{"formula": "intermetallic Cu3In", "sg": "Pmmn, orthorhombic", "xc": "HSE06", "formation energy [eV atom⁻¹]": -0.1}
{"formula": "silver lithium titanium sulfide Ag2Li2TiS4", "sg": "Aem2, orthorhombic", "xc": "PBEsol", "hole effective mass mh* harmonically averaged over directions [m0]": 0.973, "total-energy difference E − E(ordered I-42m) [meV atom⁻¹]": -27.09}
{"formula": "hafnium tantalum vanadium carbide Hf5TaVC3", "sg": "P3m1, trigonal", "xc": "MACE-MPA-0 (machine-learned potential)", "cell volume per atom [Å³/atom]": 16}
{"formula": "RhCu4Al5", "sg": "C2/m", "case": "+4.5% biaxial strain in the (010) plane", "xc": "r²SCAN", "cell volume per atom [Å³/atom]": 15}
{"formula": "C4H7BrINTe2", "sg": "Cc, monoclinic", "case": "at 6 GPa", "xc": "MS-B86bl", "average electron effective mass [m0]": 1.56}
{"formula": "W2HfS2Se4", "sg": "P3m1", "xc": "rev-vdW-DF2", "cell volume per atom [Å³/atom]": 21}
{"formula": "H3CdSCl3", "sg": "Pm, monoclinic", "xc": "r2SCAN+D3(BJ)", "cell volume per atom [Å³/atom]": 18}
{"formula": "iron germanide Fe13Ge3", "sg": "Pm-3m, cubic", "case": "+1.5% uniaxial strain along [111]", "xc": "HSE06", "calculated electronic band gap [eV]": 0.0}
{"formula": "C16H10HgN4S4", "sg": "C2, monoclinic", "case": "-0.8% biaxial strain in the (001) plane", "xc": "HSE06+D3", "calculated Eg (direct) [eV]": 3.561}
{"formula": "Ag6TeO6", "sg": "R-3", "xc": "EV93", "hole effective mass mh* harmonically averaged over directions [m0]": 1.480}
{"formula": "intermetallic RuCu3Al3", "sg": "R3m, rhombohedral", "case": "+2% uniaxial strain along [11-20]", "xc": "r²SCAN", "a-axis length [Å]": 2.749, "cell parameter along the c axis [Å]": 42.41, "mass per unit volume [g/cm3]": 6.585, "mean distance to the closest neighbouring atom [Å]": 2.553, "shortest Ru–neighbor distance in the first coordination shell [Å]": 2.555, "distance from Ru to its farthest first-shell neighbor [Å]": 2.816}
{"formula": "molybdenum tungsten silicide Mo3W3Si2", "sg": "R32, rhombohedral", "case": "+2% biaxial strain in the (0001) plane", "xc": "LAK", "calculated electronic band gap [eV]": 0.0}
{"formula": "CF-type monocalcium aluminate", "case": "at 12 GPa", "experimental value": "CaAl2O4 (P21/c) at ambient pressure: volume = 12.73 Å³/atom (diffraction)", "xc": "rigid-ion Morse (force field)", "cell volume per atom [Å³/atom]": 9}
{"formula": "In5NP2As2", "sg": "R3m", "xc": "PET-OMAD-S (machine-learned potential)", "remark": "without LO-TO splitting", "highest optical phonon frequency at Γ [cm^-1]": 499}
{"formula": "Hf5ZrN2", "sg": "C2", "xc": "optB88-vdW", "DOS within ~0.2 eV of EF [states/eV per atom]": 0.724}
{"formula": "iridium indium bismuth oxide IrIn2BiO8", "sg": "Cmmm, orthorhombic", "case": "-0.8% biaxial strain in the (001) plane", "xc": "HSE06", "net magnetic moment μ [μB per atom]": 0.2}
{"formula": "platinum(II) sulfide", "sg": "F-43m, cubic", "xc": "M06-SX", "remark": "doubtful: it includes the strain energy of another functional's geometry", "relative energy vs. the P42/mmc polymorph [meV atom⁻¹]": 835.8}
{"formula": "gold aluminum gallium oxide Au2AlGaO4", "sg": "R-3m, rhombohedral", "case": "on the lattice of Ag2AlGaO4", "xc": "HSE12s", "bulk modulus B0 [GPa]": 196}
{"formula": "scandium titanium iron carbide ScTiFe2C", "sg": "P4/mmm, tetragonal", "xc": "PET-OMat-S (machine-learned potential)", "remark": "without LO-TO splitting", "highest optical phonon frequency at Γ [cm^-1]": 671}
{"formula": "α-Zn3P2", "sg": "P42/nmc", "case": "at 10 GPa", "xc": "r²SCAN", "hole effective mass mh* harmonically averaged over directions [m0]": 0.239}
{"formula": "tantalum tungsten boride TaWB", "sg": "P4/mbm, tetragonal", "xc": "MACE-MPA-0 (machine-learned potential)", "C44 [GPa]": 144.6, "Poisson's ratio (Hill)": 0.304, "longitudinal wave speed cL in a polycrystal [km s⁻¹]": 5.692, "aggregate shear-wave velocity VS [km s⁻¹]": 3.019, "Debye temperature ΘD from the average sound velocity [K]": 427.3}
{"formula": "potassium barium iridium oxide K2BaIrO4", "sg": "I-4m2, tetragonal", "case": "-2% biaxial strain in the (001) plane", "xc": "MACE-MPA-0 (machine-learned potential)", "E_strain [meV atom⁻¹]": 7.062, "average of the two in-plane principal stresses (tension taken as positive) [GPa]": -3.274}
{"formula": "Y2InGaAl3Sb7", "sg": "Cm, monoclinic", "xc": "HSE06", "calculated Eg (direct) [eV]": 0.507}
{"formula": "CdCr2GeO6", "sg": "R3", "case": "on the lattice of CdCr2SnO6", "xc": "HSE06", "average electron effective mass [m0]": 1.38}
{"formula": "lead iron niobium oxide Pb2FeNbO6", "sg": "Fm-3m, cubic", "case": "+2.4% uniaxial strain along [110], other dimensions held", "xc": "PBEsol+DMFT", "remark": "not the ground state", "largest persistent d-electron local moment in the paramagnet [μ_B]": 4.694, "maximum instantaneous local moment of a d shell [μ_B]": 4.723}
{"formula": "samarium copper germanide SmCuGe", "sg": "P4/nmm, tetragonal", "xc": "PBEsol", "remark": "not the ground state", "DOS within ~0.2 eV of EF [states/eV per atom]": 3.519, "electron spin polarization in an energy window around EF [%]": 86.73, "maximum local spin moment [μ_B]": 5.540}
{"formula": "intermetallic CuAl8", "sg": "I4/mmm, tetragonal", "xc": "HSE06", "calculated electronic band gap [eV]": 0.0}
{"formula": "intermetallic TaAg3", "sg": "P-6m2, hexagonal", "xc": "HSE06", "formation energy [eV atom⁻¹]": 0.2}
{"formula": "PbGe3Te4", "sg": "Pm-3m", "xc": "MACE-MPA-0 (machine-learned potential)", "cell volume per atom [Å³/atom]": 30}
{"formula": "Ag7Cu", "sg": "Fmmm", "xc": "PBEsol", "formation energy [eV atom⁻¹]": 0.0}
{"formula": "Ti2ZrSe2Te4", "sg": "P3m1, trigonal", "case": "-0.8% biaxial strain in the (0001) plane", "xc": "rVV10", "DOS within ~0.2 eV of EF [states/eV per atom]": 0.715, "E_strain [meV atom⁻¹]": 1.139, "average of the two in-plane principal stresses (tension taken as positive) [GPa]": -0.739}
{"formula": "Sc5RuAu4", "sg": "P4/mmm", "xc": "LAK", "remark": "doubtful: it includes the strain energy of another functional's geometry", "formation energy [eV atom⁻¹]": -0.8}